* ordered Na0.75Li0.25I (P-43m), neutral Cu at an interstitial site, calculated in a cell of 32 atoms: optB88-vdW net spin moment of the cell 1 μB, largest spin moment on one atom 0.492 μB
* GaAl2P3 (C222), Sn substitutional on Al (site 1 of 3), 1-in-8 replacement: GGA-PBEsol lattice constant a 5.500 Å, lattice constant b 16.43 Å, lattice constant c 5.507 Å, mean distance from the doped site to its 4 nearest neighbours 2.536 Å, change in volume per atom 1.808 %
* ZrPt3Si4 (Pm), Nb substituting for Zr, under -3% of biaxial strain in the (001) plane (on the ordered crystal's own axes), 1 in 4: GGA-PBE (remark: doubtful: it includes the strain energy of another functional's geometry) substitution energy -0.1 eV
* (110) NiRhCuAl surface (Pmm2), 8.6 Å thick film: GGA-PBEsol work function 5.0 eV
* (010) M'-YTaO4 surface, 5.5 Å thick film: HSE06@PBE electron affinity 2.3 eV
* (11-20) GaN surface (R-3m), 7.9 Å thick film: PBE+D3(BJ) (remark: doubtful: it includes the strain energy of another functional's geometry) surface energy 1.9 J/m²
* Al4GeO8 (C2/m), neutral Al monovacancy (4-fold site), relative to the pure elements, supercell of 26 atoms: MACE-MPA-0 (machine-learned potential) defect formation energy 11.8 eV
* (100) ordered W0.5Mo0.5 surface (C2/m), 4.4 Å thick film: GGA-PBEsol work function 4.6 eV
* (11-20) CuPt-ordered Ga0.5Al0.5As surface (R3m), 6.0 Å thick film: GGA-PBEsol ionization potential 5.2 eV
* NbW2S6 (Cm): r²SCAN (remark: doubtful: it includes the strain energy of another functional's geometry) energy of formation -1.0 eV per atom
* TiIrO4 (Cmmm): GGA-PBE density of states within about 0.4 eV of the Fermi level 0.368 states/eV per atom
* CsCrS2 (R-3m): vdW-DF-cx largest spin moment on one atom 3.145 μB
* WSSe (R3m): HSE06@PBE calculated smallest direct gap 2.345 eV [observed: WSSe (alloy, P63/mmc): optical gap 1.77 eV (1 layer, micro-photoluminescence peak)]
* ordered Zr0.25Ti0.75N (Cmmm), vanadium substitutional on Zr, 1-in-4 replacement: r²SCAN (remark: doubtful: it includes the strain energy of another functional's geometry) substitution energy 0.9 eV
* hexagonal WO3 (P6/mmm), (11-20) surface, 8.6 Å film: GGA-PBE calculated smallest direct gap 0.810 eV [observed: bulk WO3 (P21/c): smallest direct gap 3.5 eV (direct optical gap, photoelectrochemical)]
* ZnCdTe2 (P-4m2): LDA density 5.993 g/cm³, mean distance to the nearest neighbour 2.656 Å, mean distance from Zn to its 4 nearest neighbours 2.620 Å, mean distance from Cd to its 4 nearest neighbours 2.766 Å
* (100) BaNiS2 surface (P4/nmm), 4.3 Å thick film: rSCAN (remark: doubtful: it includes the strain energy of another functional's geometry) surface energy 0.6 J/m²
* NiSi (Pmmn), (010) surface, 9.9 Å film: WC density of states within about 0.2 eV of the Fermi level 0.373 states/eV per atom
* WMoTe4 (P21/m), neutral Te vacancy (site 2 of 4), 24-atom cell, from the pure elements: optB88-vdW (remark: doubtful: it includes the strain energy of another functional's geometry) defect formation energy 2.2 eV
* GeBi2Te4 (R-3m), two-dimensional crystal, 1-layer-thick film: rev-vdW-DF2 cleavage energy 0.3 J/m²
* Ba2ZnBiSb (Ima2): PET-OMAD-S (machine-learned potential) shear modulus (Hill average) 15.67 GPa, Young's modulus (Hill average) 40.12 GPa, highest zone-centre vibration of the computed cell 161.4 cm⁻¹, energy of mixing from Ba2ZnBi2 and Ba2ZnSb2 in the Ibam structure 1.747 meV/atom
* CuPt-ordered In0.5Ga0.5P: HSE06@PBE calculated smallest direct gap 1.454 eV [observed: band gap 1.85 eV (CuPt-ordered, 298 K, ordered alloy, smallest gap observed)]
* Al4P2AsSb (R3m), (11-20) surface, 10.1 Å film: PBEsol+D3(BJ) calculated band gap 0.4 eV
* NbNiSi (F-43m), Ta substituting for Nb, 1 in 8: MACE-MPA-0 (machine-learned potential) substitution energy 0.1 eV
* TiMoSe4 (P-6m2), neutral Mo monovacancy, relative to the pure elements, supercell of 24 atoms: PET-MAD-S 1.6 (machine-learned potential) (remark: doubtful: it includes the strain energy of another functional's geometry) defect formation energy 5.1 eV
* (11-20) ordered Mg0.5Zn0.5O surface (R3m), 4.9 Å thick film: GGA-PBE mean distance to the nearest neighbour 1.904 Å, distance between the film's outermost nuclei 3.270 Å, shortest distance between two atoms 1.862 Å
* InAlS3 (Cm), two-dimensional crystal, 3-layer: HSE06@PBE calculated smallest direct gap 2.458 eV
* Bi2Sb4Te9 (C2/m): PBE+D3(BJ) lattice constant a 20.17 Å, lattice constant b 4.309 Å, lattice constant c 14.13 Å, density 7.056 g/cm³, mean distance to the nearest neighbour 3.039 Å, β of the conventional cell 128.1 °
* Na2Al2SiGe (P4mm), neutral Na vacancy (next to 4 Al, 1 Ge, 4 Na and 4 Si), 24-atom cell: GGA-PBE mean outward shift of the defect site's first shell of neighbours -0.052 Å, largest shift of a host atom 0.124 Å
* cooperite (PtS), (101) facet, 15.1 Å thick film: r²SCAN electron affinity 5.0 eV
* ordered MgSe0.75S0.25 (Pm-3m): GGA-PBE highest zone-centre vibration of the computed cell 228.4 cm⁻¹, energy of mixing from MgS and MgSe in the Fm-3m structure 16.22 meV/atom
* Nb2AsP (Imm2), (010) surface, 3.4 Å film: WC ionization potential 4.9 eV